DFT results

Crystal & Space group & System & expt. & Functional & Remark & Result \\
\hline
Rh$_2$GaAs & Pmc2$_1$, #26 & - & - & PBEsol & without LO-TO splitting & top zone-centre optical mode 264 cm^-1 \\
Hf$_6$HgBi$_2$ & P-62m, #189 & on the lattice of Hf6ZnBi2 & - & TM & - & N(E) within ~0.2 eV of E$_F$ 0.528 states/eV per atom \\
Cr$_4$PtPdNi$_2$ & Cmmm, #65 & at 10 GPa & - & PET-OMat-S (machine-learned potential) & - & mean atomic volume 11.8 Å³/atom \\
Ba$_4$O$_3$ & R-3m, #166 & at 4 GPa & - & r²SCAN & - & lattice parameter a 3.847 Å; unit-cell edge length c 39.62 Å; crystal density 5.858 g/cc; average distance from each atom to its closest neighbor 2.637 Å \\
ordered ZnVSe$_{1.5}$S$_{1.5}$ & Pm, #6 & - & - & MACE-MPA-0 (machine-learned potential) & - & formation energy from the elements -0.65 eV/atom \\
W5Si3 & I4/mcm & at 12 GPa & - & r²SCAN & - & N(E) within ~0.4 eV of E$_F$ 0.501 states/eV per atom \\
CdPtAu$_6$ & I4/mmm, #139 & - & - & r²SCAN & - & mean atomic volume 17.5 Å³/atom \\
CsO2I & C2/c & - & - & HSE06+BSE & - & binding energy E$_{bind}$ of the lowest momentum-direct exciton 1.378 eV \\
NaYIn$_2$Cl$_6$ & R3, #146 & - & - & PBEsol & - & formation energy from the elements -1.64 eV/atom \\
Hg$_3$Bi$_2$S$_2$Cl$_8$ & C2/m, #12 & +0.8% biaxial strain in the (100) plane & unstrained Hg3Bi2S2Cl8 (C2/m): volume 26.40 Å³/atom (293 K, diffraction) & PET-MAD-S 1.6+D3(BJ) (machine-learned potential) & - & mean atomic volume 26.9 Å³/atom \\
CdZnSSe & P63mc & -2% biaxial strain in the (10-10) plane & Cd0.5Zn0.5S0.5Se0.5 (wurtzite, P63mc): band gap 2.43 eV (film, 300 K, optical transmission) & r2SCAN0 & - & calculated direct gap E$_g$,dir 3.185 eV \\
Lu (lutetium) & P6$_3$/mmc, #194 & +0.75% uniaxial strain along [11-20] & - & r²SCAN & - & lowest Γ-point phonon frequency excluding acoustic modes (imaginary reported as negative) 68.96 cm^-1 \\
PbCoS$_2$ & P4/nmm, #129 & spins ferromagnetic & - & PBEsol & - & N(E) within ~0.4 eV of E$_F$ 0.594 states/eV per atom; spin polarization near E$_F$ -3.21 % \\
SnSi7 & P-4m2 & on the lattice of GeSi7 & - & PBEsol & - & elastic stiffness coefficient c$_{44}$ 63.27 GPa; ν$_H$ 0.296; v$_L$ (polycrystal) 7.393 km/s; aggregate shear-wave velocity V$_S$ 3.982 km/s; θ$_D$^el 484.7 K \\
RhCo$_3$N & Pm-3m, #221 & - & - & SCAN+rVV10 & - & mean atomic volume 10.5 Å³/atom \\
K$_2$Ba$_2$SbBi & P4mm, #99 & - & - & r²SCAN & - & mean atomic volume 50.6 Å³/atom \\
ordered InSb$_{0.5}$As$_{0.5}$ & P-6m2, #187 & at 3 GPa & - & HSE06 & - & N(E) within ~0.4 eV of E$_F$ 0.327 states/eV per atom \\
AgAlS$_2$ (silver aluminum disulfide) & Pna2$_1$, #33 & +3% uniaxial strain along [001], other dimensions held & unstrained AgAlS2 (I-42d): band gap 3.13 eV (single crystal, room-temperature gap) & PBEsol & - & calculated electronic band gap 1.80 eV \\
PdAuAgSn$_2$ & P3m1, #156 & - & - & r²SCAN & - & mean atomic volume 20.7 Å³/atom \\
TiNbSi$_4$ & C2/m, #12 & +3% biaxial strain in the (001) plane & - & BLYP & - & N(E) within ~0.4 eV of E$_F$ 0.448 states/eV per atom \\
KBaGeO$_3$F & P-6m2, #187 & - & - & LDA & - & calculated electronic band gap 2.74 eV \\
Ni$_2$Ge (dinickel germanide) & P4/nmm, #129 & -2% biaxial strain in the (001) plane & - & MS0 & doubtful: the average over energy may be far from the value at the Fermi level itself, and can even change the other way & N(E) within ~0.2 eV of E$_F$ 0.307 states/eV per atom \\
Zr$_3$TaSb$_2$As$_2$ & P-6m2, #187 & - & - & SevenNet-0 (machine-learned potential) & - & bulk modulus B$_0$ 99 GPa \\
AgHSe & Cc, #9 & - & - & PBEsol & - & formation energy from the elements -0.01 eV/atom \\
BaRhBiO$_6$ & P312, #149 & - & - & HSE06 & - & largest on-site spin moment 1.142 μ_B \\
CdHg4Se3STe & C2221 & - & - & r²SCAN & - & largest Te–ligand distance in the first coordination shell 2.813 Å \\
ordered Fe$_2$CoSi$_{0.5}$Ge$_{0.5}$ & P-4m2, #115 & +4.5% shear strain between [001] and [100] & - & optPBE-vdW & - & net spin moment 1.24 μ_B/atom \\
ZnLuAlSe$_4$ & I-4, #82 & at 4 GPa & - & HSE06 & - & strong-absorption onset (α = 10 μm⁻¹) 3.378 eV; reflectance at 589 nm 27.02 %; real part of the complex refractive index at 589 nm 3.165; absorption index k at 589 nm 0.000; real part of the complex refractive index at 193 nm 2.198; absorption index k at 193 nm 2.346 \\
RuOCl$_2$ & Immm, #71 & - & - & rVV10 & - & N(E) within ~0.2 eV of E$_F$ 0.264 states/eV per atom; Fermi velocity averaged over the Fermi surface 6.773 10⁵ m/s \\
Ni$_8$As$_2$P & C2/m, #12 & +1.6% biaxial strain in the (001) plane & - & LDA & - & N(E) within ~0.4 eV of E$_F$ 0.583 states/eV per atom \\
ordered Mg$_{0.5}$Cd$_{0.5}$CuO$_2$ & Cmmm, #65 & - & - & PBEsol & - & mean atomic volume 10.2 Å³/atom \\
Ba$_2$IrNiZn$_6$ & R-3m, #166 & -2% uniaxial strain along [1-100] & - & PET-OMat-S (machine-learned potential) & - & mean atomic volume 22.2 Å³/atom \\